Calculated properties

Task: estimate the PBEsol result for Ru3Ni3Ge2Si2 (Cm).
Answer: volume per atom 14 Å3/atom

Experimentally, unstrained BiVO4 (Pbcn) has a volume of 13.51 Å³/atom (diffraction).
Q: What does PBEsol give for tetragonal scheelite bismuth vanadate (I4₁/a) (uniaxial strain ∥ [001]: -3%)?
A: The volume per atom is 12 Å3/atom.

As measured, ScAl3C3 (P63/mmc) has a volume of 11.68 Å³/atom (diffraction).
Task: estimate the HSE12s result for ScAl₃C₃ (P6₃/mmc).
Answer: volume per atom 11 Å3/atom

Task: estimate the r2SCAN result for K₃MoS₄ (I4̄3m).
Answer: volume per atom 28 Å3/atom